Simulation summary

Measurements on IrSi (Pnma) find a volume of 13.99 Å³/atom (diffraction). BEEF-vdW predicts that MnP-type IrSi has a volume per atom of 14.4 A^3/atom.
Measurements on KI (Fm-3m) find a longitudinal speed of sound of 2.536 km/s (rock salt, single crystal, 295 K, Hill average of single-crystal constants, ultrasonic pulse), a transverse speed of sound of 1.371 km/s (NaCl structure, polycrystal, derived from elastic constants and density, VRH average) and a Debye temperature of 129 K (from elastic constants, ultrasonic elastic constants at low temperature). MS2 gives cubic KI (space group Fm-3m) a longitudinal acoustic velocity (vL) of 2.60 km s⁻¹, a transverse sound velocity of 1.45 km s⁻¹ and a Debye temperature (ΘD) of 130 K.
r²SCAN0 gives trirutile ZnTa2O6 a high-frequency dielectric constant of 4.44.
vdW-DF-cx gives L21 Ni2TiIn a net magnetic moment μ of 0.00 Bohr magnetons per atom.
Experimentally, Tl2Te3 (Cc) has a volume of 32.91 Å³/atom (diffraction). PBEsol predicts that monoclinic Tl2Te3 (space group Cc) has a volume per atom of 33.4 A^3/atom.
In experiments on CsPbBr3 (Pnma), a = 5.874 Å (perovskite, on the paper's own axes). BLYP predicts that orthorhombic CsPbBr3 has a cell length a of 8.704 Å, a b of 12.128 Å and a lattice parameter c of 8.481 Å.
r²SCAN+rVV10 gives tetragonal GdRh2Si2 (space group I4/mmm) a longitudinal acoustic velocity (vL) of 5.96 km s⁻¹, a transverse sound velocity of 3.46 km s⁻¹ and a Debye temperature (ΘD) of 450 K.
In experiments on CoCr2O4 (Fd-3m), a = 8.332 Å (powder). PBE+D3 predicts that spinel CoCr2O4 (space group Fd-3m) (remark: D3 may have made this false) has a cell length a of 8.291 Å.